DFT results

When GeSi₃ in R3̄m, #166 is calculated with GFN1-xTB (tight binding), the volume is 23.6 Å³/atom. We ran GGA-PBE on MgZn3Se4 in Pmm2 and found that its hole mass (harmonic mean over directions) is 0.283 m_e, its shear modulus (Hill average) is 23.58 GPa, its Young's modulus (Hill average) is 61.71 GPa, its Poisson's ratio (Hill average) is 0.308 and its longitudinal speed of sound in a polycrystal is 4.322 km/s. When HfSi₂N₄ in Pm, #6 is calculated with GGA-PBE, the computed smallest direct gap is 2.509 eV. We ran DFT-LDA on Hf₇ZrC₈ in C2/m, #12 (at a pressure of 2.5 GPa) and found that its volume is 11.9 Å³/atom. We ran GGA-PBEsol on Ga₃AlP₄ in Amm2, #38 (remark: doubtful) and found that its mean electron effective mass is 0.41 m_e. We ran GGA-PBEsol on LiPdGa2 in Fm-3m (+2.4% biaxial strain in the (001) plane, other dimensions held) (remark: without LO-TO splitting) and found that its highest zone-center phonon frequency is 343 cm-1. We ran GGA-PBE on C11b Hf₂Cu and found that its lowest optical phonon at the zone centre (negative if imaginary) is 125.4 cm⁻¹. When wurtzite MgO (+3% equibiaxial strain in (112̄0), other strain components zero) is calculated with DFT-LDA, the computed smallest direct gap is 3.124 eV. In the lab, unstrained MgO (Fm-3m) shows a band gap of 7.8 eV (direct). We ran DFT-LDA on Mo₂S₃Se in P3m1, #156 and found that its computed smallest direct gap is 1.437 eV. We ran GGA-PBEsol on NaScZr₂O₆ in Pmm2, #25 and found that its formation energy is -3.08 eV/atom. We ran PET-OMat-S (machine-learned potential) on WZrN₂ in P6₃/mmc, #194 (remark: without LO-TO splitting) and found that its highest zone-center phonon frequency is 569 cm-1. When wurtzite HgTe (under biaxial strain of +0.75% in the (112̄0) plane) is calculated with DFT-LDA (remark: without LO-TO splitting), the highest zone-center phonon frequency is 140 cm-1. Measurements on HgTe (zinc blende, F-43m) find a highest zone-centre phonon of 116 cm⁻¹ (film, 1.5 K, resonant Raman scattering).